Simulation summary

RbCuMnTe2 in F222
functional: DFT-PBEsol
magnetic moment: 1.00 μB per atom

RaB2PbO6 in R-3, no. 148, neutral point defect H_i, 40-site supercell
functional: DFT-HSE06
largest shift of a host atom: 0.132 Å

MgZn2O3 in Pmn21
functional: DFT-HSE06
calculated band gap: 2.95 eV
observed: MgZn2O3 (alloy, P63mc): band gap 3.99 eV (film, optical transmission)

BaFe2Se4 in I4/m, (100) surface, 11.5 Å film
functional: DFT-PBEsol
magnetic moment: 0.28 μB per atom

ordered Ge1.5Si1.5C in Pmm2, no. 25, neutral point defect V_Si (site 1 of 3), 32-site supercell
functional: TM
density of states within about 0.4 eV of the Fermi level: 0.119 states/eV per atom

(11-20) Zr2O surface in P-3m1, no. 164, t_film = 8.2 Å
functional: HSE12
remark: doubtful: it includes the strain energy of another functional's geometry
surface energy: 1.97 J/m²

B2 TlLa
functional: DFT-HSE06
density of states within about 0.4 eV of the Fermi level: 0.589 states/eV per atom

antiperovskite Co3MgC, point defect In_Mg, doped with 25% indium
functional: r2SCAN-L
density of states within about 0.4 eV of the Fermi level: 0.749 states/eV per atom
spin polarisation near the Fermi level: -12.10 %
net spin moment of the cell: 4.256 μB
largest spin moment on one atom: 0.407 μB

AlGaBeSe4 in I-4, no. 82
functional: DFT-HSE06
calculated widest gap near the Fermi level: 2.787 eV
calculated gap between filled and empty levels: 2.787 eV

CuLi2O2 in C2/m, no. 12, point defect N_O, 1 in every 12 substituted
functional: DFT-r2SCAN
lattice constant a: 6.404 Å
lattice constant b: 2.809 Å
lattice constant c: 5.259 Å
mean distance from the doped site to its 6 nearest neighbours: 1.984 Å
change in volume per atom: 0.754 %

zinc-blende HgSe in F-43m, Sn substituting for Hg, 1 in 16
functional: r2SCAN+rVV10
calculated widest gap near the Fermi level: 0.331 eV
calculated gap between filled and empty levels: 0.331 eV
observed: undoped HgSe (F-43m): band gap 0.0 eV (zero-gap material)

NiRh2YB in P2/m, no. 10, point defect Ga_B, 1 in every 6 substituted
functional: DFT-PBEsol
substitution energy: 2.16 eV

Pb4SnSe4Te in Cm, Sb substituting for Pb (site 2 of 4), 1 in 12
functional: DFT-r2SCAN
substitution energy: 1.82 eV

TiSi3TaC5 in P3m1, no. 156, neutral point defect Li_i, 40-site supercell
functional: DFT (LDA)
density of states within about 0.4 eV of the Fermi level: 0.203 states/eV per atom

Co2ZrY in P4/mmm, no. 123, point defect Hf_Zr, 1 in every 8 substituted
functional: r2SCAN+rVV10
substitution energy: -0.11 eV

Sn8AuNiSb10 in Cmmm, no. 65
functional: HSE03
calculated band gap: 0.00 eV

SrAgAl2Si in Imm2, (010) surface, 4.4 Å film
functional: v2-sregTM
work function: 3.53 eV

ordered CdSe0.125Te0.875 in P3m1, no. 156, point defect Bi_Te (site 1 of 7), 1 in every 21 substituted
functional: DFT-PBEsol
remark: doubtful: the moment doesn't fit the electron count, so bands are partly filled on this k-mesh
net spin moment of the cell: 0.550 μB
largest spin moment on one atom: 0.121 μB

stannite-type ZnCu2GeS4, vanadium-for-Ge substitution, 1 in every 4 substituted
functional: DFT-HSE06
remark: doubtful
calculated widest gap near the Fermi level: 0.933 eV
observed: undoped ZnCu2GeS4 (stannite, I-42m): band gap 2.25 eV (300 K, direct)

TaAs2, film with its surfaces parallel to the (101) planes, about 10 Å thick, with silicon in place of the outermost arsenic
functional: N12
density of states within about 0.2 eV of the Fermi level: 0.417 states/eV per atom

Cu3CaO4 in Cmmm, no. 65
functional: MACE-MPA-0 (machine-learned potential)
bulk modulus: 96 GPa

CoRuZrSc in F-43m, no. 216
functional: DFT-r2SCAN
formation energy: -0.49 eV per atom

(100) perovskite CoNaF3 surface, t_film = 11.2 Å
functional: DFT-PBEsol
remark: not the ground state
electron affinity: 4.74 eV

ZrSe3 in P21/m, Bi substituting for Se (site 3 of 3), 4.17% Bi
functional: r2SCAN+D3(BJ)
lattice constant a: 5.401 Å
lattice constant b: 3.720 Å
lattice constant c: 9.557 Å
mean distance from the doped site to its 4 nearest neighbours: 3.074 Å
change in volume per atom: -0.682 %